When unstrained CdS (hexagonal (wurtzite), P63mc) is measured, the band gap is 2.44 eV (powder, UV-Vis diffuse reflectance). LC-ωPBE predicts that wurtzite CdS (+2% axial strain along [0001] at fixed cross-section) has a theoretical direct band gap of 6.958 eV.
revM11 gives trigonal Mg5ZnO6 (P-3m1) ((0001)-plane biaxial strain: +0.75%) a theoretical direct band gap of 11.41 eV.